First-principles data

crystal  symmetry  system  method  remark  result  measured
PdSi  No. 198  -  GGA-PBEsol  -  density of states N(E) averaged over approximately EF ± 0.2 eV 0.318 states/eV per atom  -
MgZnO2  P3m1  -  PET-MAD-S 1.6+D3(BJ) (machine-learned potential)  -  V/N 11.7 Å³/atom  -
ordered TiSi₀.₇₅Ge₀.₂₅  No. 69  -  GGA-PBEsol  -  density of states N(E) averaged over approximately EF ± 0.4 eV 0.630 states/eV per atom  -
argutite (GeO₂)  -  +6.75% shear, axes [100] and [001]  PET-MAD-S 1.6 (machine-learned potential)  without LO-TO splitting  highest Γ-point phonon frequency 847 cm^-1  unstrained GeO2 (rutile, P42/mnm): highest zone-centre phonon 870 cm⁻¹ (single crystal, B2g, Raman)
ordered Sn₀.₅Ge₀.₅O₂  No. 13  biaxial ε∥ = -1%, (001) plane  WC  -  CBM effective mass 0.17 mₑ  -
GeSb₂S₂Te₂  No. 8  -  LDA  doubtful: the gap is so narrow that the bands may be crossed or inverted  calculated bandgap energy 0.06 eV  -
Bh CoPt  P-6m2  -  GGA-PBEsol  -  net magnetization 1.09 Bohr magnetons per atom  CoPt (L1_0, P4/mmm): saturation moment per atom 0.95 μB (sample only partially ordered, neutron diffraction)
ZrFe₆Ge₆  No. 191  -  GGA-PBEsol  -  density of states N(E) averaged over approximately EF ± 0.4 eV 1.001 states/eV per atom; degree of spin polarisation around EF -38.88 %; largest local magnetic moment (spin contribution) 1.352 μB  ordered moment 1.96 μB (for Fe, 2 K, powder neutron diffraction)